At the PBE level, Be2Cr(10-10) (P6_3/mmc, No. 194) (slab thickness = 10.9 Å) (remark: doubtful) shows a calculated band gap of 0.00 eV. At the PBE+U level, BaSrTiSnO6 (I-4, No. 82) shows a calculated band gap of 2.46 eV. According to LDA, ferroelectric orthorhombic ZrO2(010) (slab thickness = 10.1 Å) has a calculated band gap of 3.23 eV. As measured, ZrO2 (phase not stated) has a band gap of 5.8 eV (gate oxide). According to PBE, a (100)-oriented slab of Pd2PtCo3O6 (approximately 13 Å thick, indexed in the ordered unit cell, with Se on the outermost O sites) has a calculated band gap of 0.00 eV. At the GLLB-SC level, β-Si3N4(0001) (slab thickness = 4.4 Å) shows a calculated band gap of 3.35 eV. In the lab, bulk Si3N4 (amorphous) shows a band gap of 5.0 eV (approximate value). According to HSE06, Al6SbP2As3 (P31m, No. 157) has a calculated band gap of 2.33 eV. According to HSE06@PBE, a sheet of BeCl2 (P-3m1) (3 layers) has a calculated band gap of 7.24 eV. At the HSE03 level, Sr2PbBaHF7 (Pm) shows a calculated band gap of 4.84 eV. At the PBEsol level, MgAl5 (C2/m, No. 12) shows a calculated band gap of 0.00 eV. According to HSE06@PBE, Cd3SeS2(110) (Cmc2_1, No. 36) (slab thickness = 18.8 Å) has a calculated band gap of 2.14 eV. At the PBE0+D3(BJ)-ATM level, BiSbTeSe2 (R3m, No. 160) shows a calculated band gap of 0.94 eV. Experimentally, BiSbTeSe2 (alloy, R-3m) has a band gap of 0.16 eV (300 K, onset of infrared transmittance). At the r2SCAN level, the (11-20) surface of TiMoN (P3m1) (7.5 Å film) shows a calculated band gap of 0.00 eV. At the rev-vdW-DF2 level, a (110)-oriented slab of Cd2As2O7 (thickness ≈ 11 Å, Se substituted for the outermost O) shows a calculated band gap of 1.61 eV. At the HSE03 level, TiMoS4 (P-1, No. 2) shows a calculated band gap of 0.00 eV. According to PBE+rVV10L, rock salt BaSe(001) (Fm-3m, No. 225) (slab thickness = 6.6 Å) has a calculated band gap of 2.02 eV. As measured, bulk BaSe (NaCl type, Fm-3m) has a band gap of 3.42 eV (single crystal, 2 K, indirect, X conduction band to Gamma valence band). At the LDA level, InAlSb2(11-20) (P3m1, No. 156) (slab thickness = 4.5 Å) shows a calculated band gap of 1.44 eV. At the HSE06@PBE level, a sheet of Sb2Se2Te (R3m) (1 layer) shows a calculated band gap of 1.07 eV. At the PBE0@PBE level, an atomically thin sheet of Zr2SnPtS8 (C2/m, No. 12) (2-layer) shows a calculated band gap of 2.60 eV. At the HSE06@PBE level, an atomically thin sheet of Ga2TeSe (R3m, No. 160) (3-layer) shows a calculated band gap of 1.17 eV. In the lab, GaTe0.5Se0.5 (alloy, monoclinic, C2/m) shows a band gap of 1.8 eV (nanostructure, photoluminescence). According to LDA, Hf2N2O (C2/c, No. 15) has a calculated band gap of 1.96 eV. At the r2SCAN level, Ni2CdPb (P-6m2, No. 187) shows a calculated band gap of 0.00 eV. At the rSCAN level, Ni8SnGeSi6 (Amm2, No. 38) shows a calculated band gap of 0.00 eV. According to rev-vdW-DF2, BaClBr(100) (P4/nmm, No. 129) (slab thickness = 7.4 Å) has a calculated band gap of 4.53 eV. According to PBEsol, an atomically thin sheet of HfVS4 (P2/m, No. 10) (1L nanosheet) has a calculated band gap of 0.00 eV. At the PBE level, HfWV2O8 (Pmmm, No. 47) shows a calculated band gap of 0.00 eV. According to HSE06@PBE, α-Hg2MoO4 (C2/c, No. 15) has a calculated band gap of 2.55 eV. At the LDA level, fcc Pd(110) (slab thickness = 9.6 Å) shows a calculated band gap of 0.00 eV. Experiment gives bulk Pd (Fm-3m) a band gap of 0 eV (a metal, no gap). At the PBEsol level, the (100) surface of InGaAlAs3 (Imm2) (6.2 Å film) (remark: doubtful: the gap is so narrow that the bands may be crossed or inverted) shows a calculated band gap of 0.12 eV. According to LDA, BaZnAsF(100) (P4/nmm, No. 129) (slab thickness = 8.4 Å) has a calculated band gap of 0.93 eV. At the PBEsol level, IrCuAl2(110) (P4/mmm, No. 123) (slab thickness = 10.5 Å) shows a calculated band gap of 0.00 eV. According to PBE, W2AlSi3 (P4mm, No. 99) has a calculated band gap of 0.00 eV. At the r²SCAN+rVV10 level, ZrSnS4 (P2/m, No. 10) shows a calculated band gap of 0.26 eV.